crystal	symmetry	system	lab value	theory	calculated bandgap energy [eV]
ordered Ta₀.₄Nb₀.₆N	Amm2, orthorhombic	-	-	WC	0.0
(1 1 0) zinc blende aluminum phosphide surface	-	3.9 Å film	bulk AlP (F-43m): band gap 2.5 eV (300 K)	HSE06@PBE	3.1
potassium lithium niobium oxide KLi₄NbO₅	P1̄, triclinic	-	-	HSE06	5.6
RbBSe₃	P2₁/c, monoclinic	-	-	HSE06@PBE	2.4
titanium dioxide (TiO₂)	P3₁21, trigonal	-	TiO2 (anatase, I41/amd): band gap 3.2 eV	HSE06	4.9
SnGeSiN4	P21/m	(010) surface, 6.3 Å film	-	HSE03	1.5
Mg5S3Te2	I-4m2	-	-	HSE06	2.8
OsSbS	P21/c	-	band gap 1.2 eV (powder, 300 K, handbook value)	HSE06	1.9